Benchmark for CsSm2Ag3Te5 (Cmcm)

Volume. Calculations give 31.41 Å³/atom with r²SCAN+rVV10. Measurements give 31.54 Å³/atom (293 K, diffraction).